1. BiScTiO6 (bismuth scandium titanium oxide) (space group I4, no. 79): HSE06 hybrid DFT calculated band-gap energy 3.21 eV
2. Sc8In23MoS48 (space group R3): r2SCAN meta-GGA mass density 4.38 g cm⁻³, energy relative to the most stable decomposition products 50 meV per atom, E_coh per atom 4.02 eV/atom
3. ScSbTe3 (space group Pnma, no. 62): HSE06+D3 average volume per atom 30.0 Å^3/atom
4. NaNi3O6 (sodium nickel oxide) (space group C2/m, no. 12): r²SCAN+U+rVV10 (remark: the magnetic order is undecided) maximum magnetic moment on an individual atom 0.92 μ_B, spontaneous magnetization 0.10 T, E(lowest non-FM order) − E(FM) 0.0 meV per magnetic atom
5. CsLiO (cesium lithium oxide) (space group P4/nmm, no. 129): rev-vdW-DF2 average volume per atom 17.9 Å^3/atom
6. Li4Sr3Ge2N6 (space group Cm, no. 8): r2SCAN meta-GGA average volume per atom 13.2 Å^3/atom [experiment: Li4Sr3Ge2N6 (C2/m): volume 12.94 Å³/atom (diffraction)]
7. Ge2Sb4Te3 (space group P-3m1, no. 164): r²SCAN+D4 mass density 6.52 g cm⁻³, density of states at the Fermi level 0.65 per eV per atom
8. RhPd3Si2 (rhodium palladium silicide) (space group P-62m, no. 189): r2SCAN meta-GGA bulk modulus B 199 GPa
9. Fe5O8 (iron oxide) (space group C2/m, no. 12): r²SCAN+U bulk modulus B 162 GPa
10. Sn2Nb2O7 (tin niobium oxide) (space group Iba2, no. 45), (100)-oriented surface: r2SCAN meta-GGA (remark: may be polar) surface energy γ 1.16 J m-2
11. niobium(V) oxide (Nb2O5) (space group C2/m, no. 12), compare: structure: RPBE V0 (RPBE) 14.46 Å^3/atom, ΔEf (RPBE) -2.503 eV/atom [experiment: volume 14.64 Å³/atom (diffraction); Nb2O5 (phase not stated): formation enthalpy -455.2 kcal/mol, or -2.82 eV/atom (298 K, combustion calorimetry)]
12. TaMoC (tantalum molybdenum carbide) (space group P4/nmm, no. 129), (001)-oriented surface, slab: large: RPBE RPBE ΔE_ads(*H) -0.02 eV, RPBE ΔE_ads(*S) -0.51 eV, ΔE_H* − ΔE_S* (RPBE) 0.50 eV